Compound & Space group & System & Method & Result & experiment \\
\hline
Tl2SnTe5 & Fmmm & neutral Te-on-Tl antisite (next to 12 Te and 2 Tl), 32-atom cell & HSE06 & computed width of the largest electronic gap close to E$_F$ 0.609 eV; computed HOMO-LUMO gap 0.000 eV & undoped Tl2SnTe5 (phase not stated): band gap 0.25 eV (Seebeck curve shape) \\
HgSeTe$_3$Zn$_3$ & #160 & - & HSE06 & computed width of the largest electronic gap close to E$_F$ 0.474 eV; computed HOMO-LUMO gap 0.474 eV & - \\
magnesium lead tin sulfide (Mg$_2$Pb$_2$SnS$_5$) & #12 & Ag on the Mg site ($\mathrm{Ag_{Mg}}$), 1/6 substitution & TASK & computed width of the largest electronic gap close to E$_F$ 0.936 eV; computed HOMO-LUMO gap 0.000 eV & - \\
Al$_3$As$_3$InP & #25 & neutral P antisite on the In site ($\mathrm{P_{In}}$), 32-atom supercell & HSE06 & computed width of the largest electronic gap close to E$_F$ 0.543 eV & - \\
yttrium cobalt iodide (Y$_7$CoI$_{12}$) & #148 & neutral missing Y atom ($\mathrm{V_{Y}}$) (6-fold site), 40-atom supercell & HSE06 & computed width of the largest electronic gap close to E$_F$ 0.730 eV; net spin magnetic moment per cell 3 Bohr magnetons; maximum local spin moment 1.286 Bohr magnetons & - \\
Mo$_2$STe$_7$W$_2$ & #156 & - & HISS & computed width of the largest electronic gap close to E$_F$ 0.519 eV; computed HOMO-LUMO gap 0.519 eV & - \\
TiS3 & P21/m & La substituting for Ti, 1 in 8 & vdW-DF2 & computed width of the largest electronic gap close to E$_F$ 0.539 eV; computed HOMO-LUMO gap 0.000 eV & TiS3 (P21/m): optical gap 1.07 eV (at an unstated temperature, from the photocurrent's spectrum, on interconnected ribbons) \\
Rb2CdZn2S4 & C2/m & neutral Cd-on-Zn antisite, 36-atom cell & HSE06 & computed width of the largest electronic gap close to E$_F$ 2.873 eV; computed HOMO-LUMO gap 2.873 eV & - \\